Crystal, Space group, Case, measured, Theory, Theoretical band gap [eV]
HfGeO₄, "P4̄m2, tetragonal", -, -, r²SCAN, 1.43
ZrO₂, "P4₂/nmc, tetragonal", at 2 GPa, "ZrO2 (tetragonal, P42/nmc) at ambient pressure: band gap 5.8 eV", GGA-PBE, 4.02
CdZnMg₄O₆, "Pm, monoclinic", -0.5% biaxial strain in the (001) plane, -, mBJ, 4.34
Zn₄MgCaAs₄, "P2/m, monoclinic", +2.25% shear strain between [100] and [010], -, HSE, 0.76
PbNaI₃, "Pm3̄m, cubic", -, -, HSE06@PBE, 1.49
Sc₂SeTe₂, -, "two-dimensional (2D) nanosheet, +3% uniaxial strain in its plane, at right angles to a shortest lattice vector", -, HSE, 1.45
Ga₃InO₆, "Cm, monoclinic", -2% biaxial strain in the (010) plane, "In0.5Ga1.5O3 (alloy, monoclinic beta-Ga2O3 type (dominant), C2/m): band gap 4.55 eV (film)", DFT-LDA, 1.61
Al₅GaAs₆, "Pmm2, orthorhombic", -3% biaxial strain in the (001) plane, -, GGA-PBE, 1.21
Al₂In₂PAs₃, "Cm, monoclinic", "-2.4% uniaxial strain along [010], other dimensions held", -, GGA-PBE, 0.89
InSb, "Immm, orthorhombic", -, "InSb (zincblende, F-43m): band gap 0.18 eV (298 K)", HSE06+D4, 0.00
Si₃C, "P2₁/m, monoclinic", on the lattice of Ge3C, -, r²SCAN, 0.00
SnSiO₄, "Cmmm, orthorhombic", "+1.5% biaxial strain in the (001) plane, other dimensions held", -, GW (G0W0 from PBE), 3.69